| Crystal | Symmetry | System | lab value | Theory | Volume per atom [A^3/atom] |
|---|---|---|---|---|---|
| SrAg2Si2 | #139 | - | volume = 20.11 Å³/atom (diffraction) | PET-OMAD-S (machine-learned potential) | 20 |
| cubic KTaO3 | - | under 6 GPa | KTaO3 (Pm-3m) at ambient pressure: volume = 12.69 Å³/atom (298 K, diffraction) | DFT-LDA | 12 |